{"compound": "mercury zinc sulfide (HgZn5S6)", "space_group": "P3m1, no. 156", "system": "v_Zn^× (site 3 of 5), 36-atom cell", "method": "DFT-r2SCAN", "calculated widest gap near the Fermi level [eV]": 1.557, "calculated gap between filled and empty levels [eV]": 0.000}
{"compound": "lanthanum lutetium oxide (La3LuO6)", "space_group": "Pm, no. 6", "system": "v_O^× (site 2 of 6), 30-atom cell, from the pure elements", "method": "DFT-PBEsol", "defect formation energy [eV]": 6.7}
{"compound": "Ga3Al2N2P3", "space_group": "I-4m2, no. 119", "system": "(100) face, 5.4 Å film", "method": "DFT-PBEsol", "work function [eV]": 4.8}
{"compound": "Al4CO4 (aluminum tetraoxycarbide)", "space_group": "Cmc21, no. 36", "system": "Pd_Al (site 2 of 3), 1 in 24", "method": "r2SCAN+rVV10", "net spin moment of the cell [μB]": 1, "largest spin moment on one atom [μB]": 0.587}
{"compound": "zinc metasilicate ilmenite", "system": "(11-20) face, 9.5 Å film", "method": "DFT-PBEsol", "surface energy [J/m2]": 1.3}
{"compound": "Ti4N3", "space_group": "R-3m", "system": "(11-20) surface, 7.4 Å film", "method": "DFT-r2SCAN", "density of states within about 0.2 eV of the Fermi level [states/eV per atom]": 0.498}
{"compound": "Na2HOBr", "space_group": "P21/m, no. 11", "system": "v_Na^× (4-fold site), 30-atom cell", "method": "optB88-vdW", "remark": "doubtful: the moment doesn't fit the electron count, so bands are partly filled on this k-mesh", "net spin moment of the cell [μB]": 0.660, "largest spin moment on one atom [μB]": 0.201}
{"compound": "Ca-Zn-Al compound Ca2Zn3Al", "space_group": "P63/mmc, no. 194", "system": "(10-10) face, 14.5 Å film", "method": "DFT-r2SCAN", "work function [eV]": 2.8}
{"compound": "tin zinc oxide (Sn3ZnO4)", "space_group": "Amm2, no. 38", "method": "optB86b-vdW+U", "calculated smallest direct gap [eV]": 1.368}
{"compound": "2H-SnS2", "space_group": "P-3m1", "system": "neutral S-on-Sn antisite, 27-atom cell", "method": "r2SCAN+D3(BJ)", "mean outward shift of the defect site's first shell of neighbours [Å]": -0.098, "largest shift of a host atom [Å]": 0.103}
{"compound": "calcium ruthenium hydride (Ca2RuH6)", "space_group": "Fm-3m, no. 225", "system": "(111) face, 4.1 Å film", "method": "MACE-MPA-0 (machine-learned potential)", "surface energy [J/m2]": 0.6}
{"compound": "Au (gold)", "system": "Ag_Au, 12.5% Ag", "method": "DFT-HSE06", "density of states within about 0.4 eV of the Fermi level [states/eV per atom]": 0.257}
{"compound": "Co-Al-Ga compound Co2AlGa3", "space_group": "Pn-3m, no. 224", "method": "WC", "density of states within about 0.4 eV of the Fermi level [states/eV per atom]": 0.614}
{"compound": "V-Mo compound V8Mo", "space_group": "I4/mmm, no. 139", "system": "(100) face, 13.4 Å film", "method": "DFT-HSE06", "calculated band gap [eV]": 0.0}
{"compound": "Sc2InGaO6", "space_group": "R3", "system": "neutral In vacancy, 40-atom cell, from the pure elements", "method": "DFT-r2SCAN", "defect formation energy [eV]": 8.3}
{"compound": "Sb2AsS2", "space_group": "C2/m, no. 12", "measured": "volume = 24.04 Å³/atom (diffraction)", "method": "rVV10", "volume [Å³/atom]": 26}
{"compound": "YCu6O8Cl", "space_group": "Fm-3m, no. 225", "system": "Zn_Cu, 1 in 12", "method": "DFT-HSE06", "remark": "doubtful: it includes the strain energy of another functional's geometry", "substitution energy [eV]": -1.8}
{"compound": "InAl2P2Sb", "space_group": "P3m1, no. 156", "system": "(11-20) face, 8.1 Å film", "method": "r2SCAN+SOC", "electron affinity [eV]": 4.0}
{"compound": "Y-Ru-Ni compound Y2RuNi", "space_group": "Fm-3m, no. 225", "system": "v_Ni^×, 32-atom cell, from the pure elements", "method": "DFT-r2SCAN", "defect formation energy [eV]": 0.6}
{"compound": "Ir-Ni-Pt-Ag compound IrNi5PtAg", "space_group": "I212121, no. 24", "method": "DFT-r2SCAN", "remark": "doubtful", "energy of mixing from IrNi6Ag and IrPt6Ag in the P4/mmm structure [meV/atom]": -18.38}
{"compound": "cesium lead fluoride (Cs2PbF6)", "space_group": "P-3m1, no. 164", "system": "(10-10) face, 11.1 Å film", "method": "DFT (LDA)", "ionization energy [eV]": 7.6}
{"compound": "NaH3ZnO3", "space_group": "P42bc", "method": "MS-PBEl", "calculated smallest direct gap [eV]": 3.748}
{"compound": "barium osmium hydride (Ba2OsH6)", "space_group": "Fm-3m, no. 225", "system": "(111) face, 13.8 Å film", "method": "N12-SX", "calculated band gap [eV]": 1.9}
{"compound": "Pd-Cu-In compound Pd8Cu2In", "space_group": "C2/m, no. 12", "method": "r2SCAN+SOC", "calculated band gap [eV]": 0.0}
{"compound": "Hf3TiSe8", "space_group": "P-3m1", "system": "neutral Ti interstitial, 36-atom cell, from the pure elements", "method": "r2SCAN+D3(BJ)", "defect formation energy [eV]": -0.7}
{"compound": "Zr2SnWS6Se2", "space_group": "Cm, no. 8", "method": "r2SCAN+rVV10", "energy of formation [eV/atom]": -1.1}
{"compound": "Ta-Au compound TaAu4", "space_group": "I4/mmm, no. 139", "system": "(110) face, 8.2 Å film", "method": "DFT-HSE06", "density of states within about 0.2 eV of the Fermi level [states/eV per atom]": 0.460}
{"compound": "AgGaO2", "space_group": "Pna21", "system": "(100) surface, 13.6 Å film", "method": "DFT-r2SCAN", "ionization energy [eV]": 5.7}
{"compound": "inverse Heusler Mn2CoGe", "space_group": "F-43m, no. 216", "system": "Zn_Co, 1 in 8", "method": "DFT-PBEsol", "remark": "doubtful", "substitution energy [eV]": 1.5}
{"compound": "rutile-type iridium dioxide", "system": "Ca_Ir, 1 in 8", "method": "vdW-DF-cx", "density of states within about 0.4 eV of the Fermi level [states/eV per atom]": 0.536}
{"compound": "D019 WIr3", "system": "(10-11) face, 16.1 Å film", "method": "DFT-PBEsol", "density of states within about 0.2 eV of the Fermi level [states/eV per atom]": 0.734}
{"compound": "CaPb2O2Cl2", "system": "Sn_Pb in a sheet, 1 in 10", "method": "DFT-HSE06", "remark": "doubtful", "electron affinity [eV]": 2.9}